DFT results

[HISS] Na₂Ga₂OSe₃ (space group C2, #5): theoretical smallest valence-to-conduction band gap at the same k-point = 3.569 eV, directionally averaged hole effective mass (harmonic mean) = 1.201 m₀, Hill shear modulus = 16.52 GPa, VRH Young's modulus = 43.42 GPa, Hill-averaged Poisson ratio = 0.314, polycrystalline P-wave velocity = 3.860 km/s
[DFT (PBEsol)] KGeAs (space group P63mc): stiffness matrix element C13 = 18.64 GPa, stiffness matrix element C33 = 54.66 GPa, stiffness matrix element C44 = 20.49 GPa, Hill-averaged Poisson ratio = 0.236, polycrystalline P-wave velocity = 4.070 km/s, transverse sound velocity vt of the polycrystalline aggregate = 2.392 km/s
[SCAN] AgRhS₂ (space group R3m, #160): average electron effective mass = 0.29 m₀
[HSE06+D3(BJ)] InS (space group R3̄m, #166), ε_biax = -2% in the (0001) plane: theoretical smallest valence-to-conduction band gap at the same k-point = 2.036 eV [experiment: unstrained InS (orthorhombic, Pnnm): smallest direct gap = 2.58 eV (single crystal, 10 K, optical absorption)]
[optPBE-vdW] CsKTeBr4I2 (space group I-4m2): E_f = -1.27 eV atom⁻¹
[DFT (r2SCAN)] W3Ta8Mo (space group Immm), at 8 GPa: a-axis length = 4.550 Å, unit-cell parameter b = 6.442 Å, c = 13.61 Å, ρ = 17.44 g cm⁻³, mean nearest-neighbour (NN) spacing = 2.764 Å, d_min(W–first shell) = 2.768 Å
[r2SCAN+D3(BJ)] CaHgAsCl (space group R3̄m, #166): ρ = 5.916 g cm⁻³, mean nearest-neighbour (NN) spacing = 2.731 Å, a-axis length = 4.389 Å, c = 35.44 Å, average distance from the Hg site to its 4 nearest neighbors = 2.751 Å
[DFT (r2SCAN)] RbCsPtF₆ (space group P312, #149): E_f = -2.29 eV atom⁻¹
[GW (G0W0@HSE06)] K₂CdZrO₄ (space group I4̄, #82): theoretical electronic band gap = 4.85 eV
[SOGGA11] TiZr₂Si₂ (space group P4/mbm, #127): E_f = -0.83 eV atom⁻¹
[r2SCAN+rVV10] LuNbO4 (space group Cmc21): directionally averaged hole effective mass (harmonic mean) = 1.845 m₀
[WC] LaGeNO₂ (space group Imma, #74): theoretical electronic band gap = 1.18 eV
[vdW-DF3-opt1] Ca3SnSe4 (space group P4/mmm), at 2 GPa: mean atomic volume = 25.0 Å³ per atom
[HSE06@PBE] InBN₂ (space group P4̄m2, #115), P = 3 GPa: theoretical electronic band gap = 2.01 eV
[MACE-MPA-0 (machine-learned potential)] double perovskite Ba₂ScNbO₆ (remark: without LO-TO splitting): top zone-centre optical mode = 760 1/cm
[r2SCAN+rVV10] ZrSnSe3Te (space group P3m1), on the lattice of ZrTiSe3Te (remark: without LO-TO splitting): top zone-centre optical mode = 271 1/cm
[DD-r2SCANH] MgCdZnO3 (space group P3m1), +1.5% uniaxial strain along [1-100]: theoretical electronic band gap = 2.28 eV
[hybrid DFT (HSE06)] bcc Nb, uniaxially strained by +0.75% along [001]: theoretical electronic band gap = 0.00 eV [experiment: unstrained Nb (Im-3m): band gap = 0 eV (a metal, no gap)]
[PET-MAD-S 1.6+D3(BJ) (machine-learned potential)] ZnHg₇SSe₇ (space group P3m1, #156): mean atomic volume = 27.9 Å³ per atom
[optB86b-vdW] ZnSiSe₃ (space group R3̄, #148): directionally averaged hole effective mass (harmonic mean) = 0.357 m₀
[DFT (PBEsol)] kesterite CuAgZnSnS₄: highest phonon frequency at q = 0 for the cell used in the calculation = 329.4 1/cm, ΔE_mix vs. I4̄2m Cu₂ZnSnS₄ and I4̄2m Ag₂ZnSnS₄ = 2.398 meV per atom
[r2SCAN+rVV10] W₆RuCo (space group Pm3̄, #200): mean atomic volume = 14.9 Å³ per atom
[hybrid DFT (HSE06)] TaW4Ru (space group P-3m1): theoretical electronic band gap = 0.00 eV
[vdW-DF2] TiCoCuSn (space group F-43m) (remark: without LO-TO splitting): top zone-centre optical mode = 188 1/cm